Calculated properties

formula, symmetry, case, observed, functional, volume [A^3/atom]
ZnCd3S3Se, Amm2, -, -, PBEsol, 24.2
Cu3YLa2O6, C2/m, (001) plane strained biaxially by -1.5%, -, PBEsol, 16.6
In3PAs2, Cm, -, -, HSE06, 27.5
Ga2Pt2ScIn, P-3m1, -, -, PBEsol, 17.0
MnLa2CdO6, R3, "R3 chemical order, 71% hetero-pairs", -, r2SCAN, 13.6
chalcopyrite AgInSe2, I-42d, -, volume 27.00 Å³/atom (diffraction), LDA, 27.0
Ba3ZnP2O, P4/mmm, -, -, r2SCAN, 31.2
KInBiH, P3m1, -, -, HSE06, 29.8
Al2CuCo, I4/mmm, -, -, TM, 11.9
CdI2-type tin diselenide, -, -, volume 25.74 Å³/atom (diffraction), rev-vdW-DF2, 26.3
Pt4ScBa3, P4/mmm, -, -, HSE06, 25.0
Pt4UB, P6/mmm, -, -, PBEsol, 15.8
CAuClSe, Cmcm, -, -, rVV10, 25.9
In3BP4, R3m, -, -, r2SCAN, 22.3
Ta6NiAl, Pm-3, -, -, HSE06, 16.8
WCr2PtC, P4/mmm, -, -, PBEsol, 12.1
C2H8MgN2O4S2, P21/c, under 8 GPa, -, PET-OMat-S+D3(BJ) (machine-learned potential), 9.0
Cu7Pt5, Cm, (001) plane strained biaxially by -3%, -, r2SCAN, 13.0
AlPdLa, Pnma, -, -, PBEsol, 21.2
TaMoCN, P63mc, P3m1 order with 25% unlike pairs, -, PBEsol, 10.5
TaNiBa4O8, Cmmm, -, -, SevenNet-0 (machine-learned potential), 16.4
Au2Al3, P-3m1, -, -, PBEsol, 17.7
GeSi2, P-3m1, +2.4% biaxial strain in the (0001) plane, -, HSE06, 21.8
C8H18N2O4, C2/m, -, "volume 8.38 Å³/atom (298 K, diffraction)", r²SCAN+rVV10, 7.9
SnAu2In5Sb, Imm2, -, -, r2SCAN, 26.5
Pd2CuIn, P4/mmm, -, -, PBEsol, 14.9
calcium iodide, Pnma, -, -, r²SCAN+rVV10+SOC, 40.5
Fe2PtAl3, P4/mmm, -, -, r2SCAN, 12.3
Hg2Pb4Se5Te, P-3m1, -, -, PET-OMat-S (machine-learned potential), 29.0
MoTa2Se4Te2, P-6m2, -, -, r²SCAN+rVV10, 24.1
MoCr4Zn, F-43m, -, -, LDA, 12.0
Ru6PdPtSi4, Pm, -, -, r2SCAN, 13.3